First-principles data

Task: estimate the sX-LDA result for oxygen in P4$_{2}$/mnm, no. 136.
Answer: largest on-site spin moment 0.896 μ_B

Task: estimate the TM result for CaC4O4 in I41/amd.
Answer: calculated bandgap energy 4.06 eV

Task: estimate the r2SCAN result for MgCdHg$_{2}$Se$_{4}$ in P-1, no. 2 (+2.4% biaxial strain parallel to (010)).
Answer: electron effective mass m* 0.32 m₀

Q: What does r2SCAN+D3(BJ) give for C$_{14}$H$_{4}$S$_{12}$ in P-1, no. 2 (at 2 GPa)?
A: The cell parameter a is 5.953 Å, the cell length b is 6.164 Å, the unit-cell edge length c is 11.57 Å, the ρ$_{calc}$ is 2.266 g/cm³, the mean nearest-neighbour distance is 1.435 Å and the shortest C–neighbor distance in the first coordination shell is 1.082 Å.

Q: What does PET-OMat-S (machine-learned potential) give for Hf$_{2}$Ta$_{3}$N$_{4}$ in P-3m1, no. 164?
A: The shear modulus (VRH average) is 86.24 GPa, the Hill-averaged Young's modulus is 233.8 GPa, the elastic stiffness constant C$_{11}$ is 418.8 GPa, the elastic stiffness constant C$_{12}$ is 165.5 GPa, the elastic stiffness constant C$_{13}$ is 215.0 GPa and the elastic stiffness constant C$_{33}$ is 394.2 GPa.

Q: What does PBEsol give for Cd$_{2}$SnS$_{2}$Te in P-3m1, no. 164?
A: The mean atomic volume is 23.4 Å3/atom.

Q: What does rVV10 give for Ir2I5Br in Cm (remark: doubtful)?
A: The harmonic mean of the directional hole effective masses is 1.891 m₀.

Q: What does PBEsol give for monoclinic Co1 Pt1 Ru6 Si8 in Pm, #6?
A: The electronic density of states near the Fermi level (within about 0.4 eV) is 0.554 states/eV per atom, the electron spin polarization in an energy window around E$_{F}$ is -4.44 % and the largest on-site spin moment is 0.429 μ_B.

Task: estimate the PBEsol result for Ni2CuIn2 in P-3m1 (+1.5% biaxial strain in the (0001) plane).
Answer: mean atomic volume 15.8 Å3/atom

Q: What does PBEsol give for BaFeSbO6 in P312 (spins ferromagnetic)?
A: The net magnetic moment μ is 0.33 Bohr magnetons per atom.

Q: What does LC-ωPBE give for Bi$_{2}$AsSe$_{2}$ in C2/m, no. 12 (at 8 GPa) (remark: doubtful)?
A: The calculated bandgap energy is 3.62 eV.

Experiment gives AlGa2N3 (alloy, P63mc) a band gap of 4.09 eV (film, photoluminescence peak).
Task: estimate the HSE06@PBE result for AlGa$_{2}$N$_{3}$ in Cmc2$_{1}$, no. 36.
Answer: calculated minimum vertical band gap 4.013 eV